First-principles data

BiRuF7 (#19) | r2SCAN+rVV10 | calculated band gap: 0.7 eV
Sr2DyOsO6 (#12) | r²SCAN | formation energy: -2.8 eV per atom
Ca3Sb (#63) | r²SCAN | density: 2.98 g/cm³ | energy above competing phases: 49 meV/atom | cohesive energy: 2.95 eV/atom | states at Fermi level: 0.15 per eV per atom
BiNi2TiO6 (#146) | r2SCAN+U+rVV10 | density: 7.03 g/cm³ | energy above competing phases: 50 meV/atom
GeAs2S5 (#9), NM calculation | r2SCAN+rVV10 | formation energy: -0.2 eV per atom
Ag3AlGe2 (#51) | r²SCAN | density: 7.31 g/cm³ | states at Fermi level: 0.20 per eV per atom
Pt3RhO5 (#1) | r²SCAN | magnetic moment: 0.0 μB per atom
As2Se3 (arsenic triselenide) (#166), (0001) surface | r2SCAN+D4 | surface energy: 0.1 J/m²
NaCo2F6 (#149) | r2SCAN+U | magnetic moment: 0.1 μB per atom
ZrSb2 (zirconium diantimonide) (#62) | r2SCAN+rVV10 | volume: 24 Å³ per atom; vs experiment: ZrSb2 (Pnnm): volume = 24.13 Å³/atom (diffraction)
Na2SnO3 (C2/c) | HSE06 | magnetic moment: 0.0 μB per atom
SiN2O7 (#2) | HSE06+D3 (remark: the magnetic order is undecided) | magnetic moment: 0.1 μB per atom